ThCr2Si2-type TlCo2Se2 (I4/mmm): calculated and measured properties

Volume
- measured: 19.73 Å³/atom (diffraction)
- calculated, r2SCAN: 20.88 Å³/atom
- calculated, r²SCAN+rVV10: 20.33 Å³/atom